| formula | symmetry | case | method | theoretical band gap [eV] | lab value |
|---|---|---|---|---|---|
| tetragonal Ti2N2O | I4/mmm, tetragonal | at the lattice parameters of Zr2N2O | HSE12s | 2.03 | - |
| 4H-Au | P63/mmc | started as P63/mmc | DFT (PBEsol) | 0.00 | Au (Fm-3m): band gap 0 eV (a metal, no gap) |
| orthorhombic zirconium nickel oxide (Zr3NiO) | Cmcm, orthorhombic | +2% biaxial strain parallel to (001), zero out-of-plane strain | r2SCAN meta-GGA | 0.00 | - |
| rhombohedral Mg2SeTe | R-3m, rhombohedral | - | r2SCAN0 | 2.20 | - |